Calculated properties

Q: What does PBE0@PBE give for beta-tridymite SiO2 in P63/mmc (ε_[11-20] = +1.2%, uniaxial)?
A: The calculated minimum direct band gap is 7.955 eV.
In experiments on unstrained SiO2 (P42/mnm), the optical gap is 8.75 eV (single crystal, 290 K, optical absorption threshold).

Task: estimate the DFT (r2SCAN) result for cubic PbZrO3 in Pm-3m (pressure: 5 GPa).
Answer: calculated minimum direct band gap 2.908 eV